crystal  space group  case  theory  remark  result  experiment
Zn5CdS4Te2  Cm, No. 8  -  r2SCAN  -  electron effective mass m* 0.15 m_e  -
orthorhombic TiPd martensite  -  (100) biaxial strain, ε = +2.4%  PBEsol  -  softest optical mode frequency at q = 0 (negative if unstable) 70.70 cm^-1  -
SrO  P6_3/mmc, No. 194  -  PET-OMAD-S (machine-learned potential)  -  arithmetic mean of the Voigt and Reuss shear moduli 24.61 GPa; Hill-averaged Young's modulus 66.47 GPa; elastic stiffness constant C11 97.11 GPa; elastic stiffness constant C12 79.20 GPa; elastic stiffness constant C13 39.16 GPa; elastic stiffness constant C33 158.3 GPa  SrO (Fm-3m): shear modulus = 58.7 GPa, Young's modulus = 146.9 GPa (240 K, Hill average of single-crystal elastic constants)
Zr3C  Immm, No. 71  -  HSE06  -  volume 19 A^3/atom  -
GaAl4P2As3  I-4m2, No. 119  -  r2SCAN  without LO-TO splitting  highest-frequency Γ mode without LO–TO splitting 440 cm^-1  -
HfGe2  Cmcm, No. 63  biaxially strained by -4.5% in the (010) plane, cell otherwise fixed  PBEsol  -  density of electronic states g(E) within roughly 0.2 eV on either side of the Fermi level 0.274 states/eV per atom; strain-induced change in total energy 78.48 meV per atom; mean in-plane stress σ∥ (positive = tensile) -18.05 GPa  -
HfSn4S6Se4  P3m1, No. 156  biaxially strained by +1.5% in the (0001) plane, cell otherwise fixed  rVV10  -  softest optical mode frequency at q = 0 (negative if unstable) 12.58 cm^-1  -
HfRhPdAg  Pmmm, No. 47  -  HSE12  -  density of electronic states g(E) within roughly 0.2 eV on either side of the Fermi level 0.119 states/eV per atom  -
ordered Cs0.4Li0.6I  C2/m, No. 12  at a pressure of 4 GPa  PBEsol  -  volume 31 A^3/atom  -
CaZrTeO6  P312  -  PBEsol  -  B0 99 GPa  -
NbOsSb  F-43m, No. 216  -  TPSSh  -  calculated smallest direct gap 2.123 eV  -
Sr2PdPtAs2  Pc, No. 7  -  r2SCAN  -  density of electronic states g(E) within roughly 0.4 eV on either side of the Fermi level 0.399 states/eV per atom  -
TiTaMnNi  F-43m, No. 216  keeping the TiTaMnIr lattice  AM05  -  total magnetic moment per atom 0.0 μB per atom  -
ZnAl2Se3S  Cm, No. 8  -  r2SCAN  -  density 3.989 g/cm3; average nearest-neighbor distance 2.346 Å; length of lattice vector a 7.649 Å; cell parameter along the b axis 7.575 Å; c lattice constant 5.580 Å; conventional-cell β 90.90 °  -
BaMgOPo  P6_3mc, No. 186  (0001) biaxial strain, ε = +2%  HISS+SOC  -  calculated smallest direct gap 2.147 eV; strain-induced change in total energy 5.995 meV per atom; mean in-plane stress σ∥ (positive = tensile) 1.650 GPa  -
Fr3CsPt2H4  Amm2, No. 38  biaxially strained by +3% in the (100) plane, cell otherwise fixed  r2SCAN  without LO-TO splitting  highest-frequency Γ mode without LO–TO splitting 1954 cm^-1  -
CaMg2CdO4  Cmmm, No. 65  (001) biaxial strain, ε = +1.5%  PET-OMat-S (machine-learned potential)  -  volume 12 A^3/atom  -
calcite-type ZnCO3  -  biaxially strained by -3% in the (11-20) plane, cell otherwise fixed  r2SCAN  -  average nearest-neighbor distance 1.429 Å; minimum first-shell distance around C 1.278 Å; longest center-to-vertex distance in the C coordination polyhedron 1.278 Å  -
Y2VAsO8  I-4m2  -  PET-OMAD-S (machine-learned potential)  -  polycrystalline transverse sound velocity 3.431 km/s; θD from elastic constants 484.6 K  -
H2P2ZrO6  P-3m1  -  r2SCAN  doubtful: it includes the strain energy of another functional's geometry  formation enthalpy -2.4 eV/atom  -
NaLiAu2F8  C2/m, No. 12  -  PBE0  -  calculated smallest direct gap 5.335 eV  -
CuZnAl4  I4_1/amd, No. 141  -  BEEF-vdW  -  volume 17 A^3/atom  -
Y2CS  R3m, No. 160  (11-20) biaxial strain, ε = -2.25%  r2SCAN  -  volume 19 A^3/atom  -
MgSc2ZrN4  I-42m, No. 121  -  HSE06  -  B0 142 GPa  -